First-principles data

According to PET-OMat-S (machine-learned potential), a GeSc₂Se₂Te₂(0 1 0) slab in Imm2, no. 44 (thickness t = 11.4 Å) has a surface energy γ of 0.14 J/m^2.
According to PBEsol, the (100) surface of HfTiO4 in I-4m2 (7.8 Å film) has an IP of 6.86 eV.
According to optB88-vdW, Cl incorporated on the Se sublattice (site 3 of 3) in a sheet of Ta₂PdSe₆ (5.56% Cl substitution) has a work function of 5.01 eV.
According to vdW-DF-cx, a polar orthorhombic ZrO₂(1 0 0) slab (thickness t = 7.9 Å) has an electron affinity of 3.57 eV. Measurements on ZrO2 (phase not stated) find an electron affinity of 2.5 eV.
At the PBEsol level, Ta₂W₃CN₄ in P6̄m2, no. 187 shows a density of states N(E) averaged over approximately EF ± 0.4 eV of 0.391 states/eV per atom.
According to HSEsol, 3R-CuInO₂ has a calculated smallest direct gap of 2.390 eV.
According to PBEsol, Co₃Fe₂Ni in Pmm2, no. 25 has a unit cell dimension a of 2.465 Å, a cell parameter along the b axis of 3.488 Å, a unit-cell edge length c of 7.457 Å, a density of 8.991 g/cm^3, a mean NN distance of 2.460 Å and an average distance between Ni and its 12 nearest neighbours of 2.477 Å.
According to GFN1-xTB (tight binding), ZrMoS₄ in P6̄m2, no. 187 (remark: doubtful: it relaxed to a cell whose proportions differ from the given one's by over 8%) has an elastic constant C33 of 76.06 GPa, an elastic constant C44 of 7.17 GPa and a Poisson's ratio from the Hill-averaged bulk and shear moduli of 0.332.
At the PBE level, the (100) surface of SnGeO4 in Pmn21 (4.6 Å film) shows an electron affinity of 6.47 eV.
According to WC, a 2D slab of BiSbSe₃ has an IP of 5.67 eV.
According to PET-OMAD-S (machine-learned potential), AlAs has an enthalpy of formation of -0.43 eV atom⁻¹. As measured, it has a formation enthalpy of -28 kcal/mol.
According to PBE, InSn in P4/mmm, no. 123 has a V/N of 27.9 Å3/atom.
According to PBE0@PBE, an AlHfN₂F(112̄0) slab in P6̄m2, no. 187 (thickness t = 6.6 Å) has a calculated smallest direct gap of 1.929 eV.
At the RPBE level, a BN(1 1 0) slab in F4̄3m, no. 216 (thickness t = 7.6 Å) shows an electron affinity of 3.94 eV. Experiment gives BN (cubic, F-43m) an electron affinity of -0.3 eV.
At the PET-OMat-S (machine-learned potential) level, GeBiSbTe₄ in R3m, no. 160 (remark: doubtful: it includes the strain energy of another functional's geometry) shows an enthalpy of formation of -0.15 eV atom⁻¹.
At the r2SCAN level, P incorporated on the Te sublattice in RhTe₂ in Pa3̄, no. 205 (substitution level 1/16) shows a substitutional energy of 0.12 eV.
According to PBEsol, a neutral P antisite on the Al site (next to 2 As and 2 P) in Al₅P₄As in Cm, no. 8 (30-atom host supercell) (remark: doubtful: it relaxed to a cell whose proportions differ from the given one's by over 8%) has a calculated width of the largest electronic gap close to EF of 0.946 eV and a calculated electronic gap between occupied and empty levels of 0.000 eV.
According to EAM (force field), Mo₂CuNiAl₈ in P4/mmm, no. 123 has a V/N of 20.0 Å3/atom.
According to PBEsol, hexagonal close-packed Mg has a ρ0λ along c of 9.124 10⁻¹⁶ Ω m².
According to PBEsol, a neutral P antisite on the As site (site 2 of 2) in In₆P₃As₂Sb in P1, no. 1 (24-atom host supercell) has a mean radial displacement of the defect's first coordination shell (positive outward) of -0.056 Å and a largest displacement magnitude among host-lattice atoms of 0.072 Å.
At the r2SCAN level, the (10-10) surface of TiNb3Ru6Al2 in P-3m1 (7.5 Å film) shows a density of states N(E) averaged over approximately EF ± 0.2 eV of 0.618 states/eV per atom.
At the r2SCAN level, a neutral Li interstitial in AlIn3P4 in P-43m (32-atom cell) shows a largest displacement magnitude among host-lattice atoms of 0.077 Å.
At the MACE-MPA-0 (machine-learned potential) level, a ZnO(101̄0) slab (thickness t = 11.4 Å) shows a surface energy γ of 0.89 J/m^2.
According to LDA, a neutral vacant Al site in α-YAl₃ (supercell size: 24 atoms, chemical potential limit: Al-rich) (remark: doubtful: it includes the strain energy of another functional's geometry) has a formation energy E_f of 1.82 eV.
At the r2SCAN level, a sheet of SnSSe in P21/m (2 layers) shows a calculated electronic band gap of 1.08 eV. In the lab, SnSSe (alloy, P-3m1) shows a band gap of 1.59 eV (nanostructure, diffuse reflectance).
At the PBEsol level, HfSi₂GeO₈ in P1̄, no. 2 shows a density of 6.518 g/cm^3, a mean NN distance of 1.810 Å, a unit cell dimension a of 4.414 Å, a cell parameter along the b axis of 5.207 Å, a unit-cell edge length c of 5.210 Å and an average distance between Si and its 6 nearest neighbours of 1.809 Å.
At the SevenNet-0 (machine-learned potential) level, PtNiAl3 in P3m1 shows a bulk modulus B of 137 GPa.
According to rSCAN, a sheet of HfSSe in P21/m (1 layer) has an electron affinity of 5.02 eV.
According to PBEsol, the (11-20) surface of Ge3C in R3m (7.3 Å film) has a Fermi-level density of states of 0.145 states/eV per atom.
According to PET-OMAD-S (machine-learned potential), LiAg3Se2 in C2/m has a V/N of 20.0 Å3/atom.
According to PBE, a 2H delafossite AuAlO₂(112̄0) slab (thickness t = 7.3 Å) has an IP of 4.79 eV.
At the HSE06 level, Sn₃PbTe₄ in Pm3̄m, no. 221 (remark: doubtful: it includes the strain energy of another functional's geometry) shows a ΔH_mix relative to SnTe (Fm3̄m) and PbTe (Fm3̄m) of 5.350 meV per atom.